DFT results

| formula | symmetry | lab value | method | remark | bulk over shear modulus | longitudinal sound speed [km/s] | transverse sound speed [km/s] | mean sound speed [km/s] | Debye temperature [K] | minimum lattice thermal conductivity [W/(m K)] |
|---|---|---|---|---|---|---|---|---|---|---|
| LaAu3Al4 | P4/mmm | - | DFT (r2SCAN) | metallic, and in good metals electrons carry most of the heat | 2.69 | 4.29 | 2.14 | 2.40 | 264 | 0.65 |
| Ca2AuGa5 | Cmcm | - | DFT (r2SCAN) | metallic, and in good metals electrons carry most of the heat | 1.81 | 4.13 | 2.33 | 2.59 | 283 | 0.66 |
| Rh3Al16 | Ccce | - | DFT (r2SCAN) | metallic, and in good metals electrons carry most of the heat | 1.87 | 6.92 | 3.87 | 4.31 | 504 | 1.3 |
| Ca2AlRhO6 | P21/c | - | DFT (r2SCAN) | - | 2.03 | 8.08 | 4.40 | 4.91 | 664 | 1.9 |
| Mg2SiO4 | Cmc21 | Mg2SiO4 (Pnma): transverse speed of sound 5.02 km/s (at room temperature, from the shear modulus and density), mean speed of sound 5.553 km/s (measured elastic constants); Mg2SiO4 (olivine, Pnma): longitudinal speed of sound 8.593 km/s, Debye temperature 768 K (single crystal, calorimetric, low-temperature heat capacity) | DFT (r2SCAN) | - | 1.86 | 9.22 | 5.16 | 5.75 | 833 | 2.6 |
| Ca3Ni4B4N3 | I4/mmm | - | DFT (r2SCAN) | metallic, and in good metals electrons carry most of the heat | 1.82 | 7.49 | 4.22 | 4.69 | 626 | 1.8 |
| CsCl-type LuMg | - | - | DFT (r2SCAN) | metallic, and in good metals electrons carry most of the heat | 1.60 | 3.69 | 2.15 | 2.39 | 241 | 0.51 |
| Ba3SrNb2O9 | P-3m1 | - | DFT (r2SCAN) | - | 1.74 | 5.42 | 3.09 | 3.43 | 408 | 1.0 |